First-principles data

## monoclinic Fe₃Ga₅O₁₂ [Pm]
r²SCAN results
magnetization M: 0.00 μB/atom

## NiHfTe4 [P-3m1]
r2SCAN+rVV10 results
magnetization M: 0.00 μB/atom

## orthorhombic Ta₂VN₅ [Pbca]
r²SCAN results
magnetization M: 0.00 μB/atom

## olivine lithium cobalt phosphate
HSE results
magnetization M: 0.00 μB/atom
observed: saturation moment per atom = 0.5143 μB (olivine, orthorhombic, along b, pulsed-field magnetization)

## Ru2CrGa [Fm-3m]
r²SCAN results
magnetization M: 0.00 μB/atom

## trigonal ScGe₃N₅ [P3m1]
r²SCAN results
magnetization M: 0.00 μB/atom

## triclinic La₄AsO₂ [P1]
r2SCAN+rVV10 results
remark: the magnetic order is undecided
magnetization M: 0.05 μB/atom

## monoclinic Ag₃InGeO₅ [Cm]
r²SCAN results
magnetization M: 0.00 μB/atom

## monoclinic ScGa₂CrSe₆ [Cm]
r2SCAN+rVV10 results
remark: the magnetic order is undecided
magnetization M: 0.30 μB/atom

## rhombohedral ferric oxyhydroxide (FeO(OH)) [R3m]
r2SCAN+U+rVV10 results
magnetization M: 0.00 μB/atom

## tetragonal Li₂Ni₅MnO₈ [P4₁22]
r2SCANh results
remark: the magnetic order is undecided
magnetization M: 0.19 μB/atom

## monoclinic Ag₁₁Au₅Te₈ [C2]
r2SCAN+rVV10 results
magnetization M: 0.00 μB/atom

## NiFeInO4 [Pc]
r2SCAN+U results
magnetization M: 0.00 μB/atom
observed: NiFeInO4 (Fd-3m): saturation moment per atom = 0.357 μB (slowly cooled from 1400 C)

## monoclinic Li₂GeIrO₆ [P2/c]
r²SCAN results
magnetization M: 0.00 μB/atom

## hexagonal Nb₃MnP₄ [P6̄m2]
r2SCAN+rVV10 results
remark: the magnetic order is undecided
magnetization M: 0.39 μB/atom

## BaLa3As3S [P2/m]
r²SCAN results
magnetization M: 0.00 μB/atom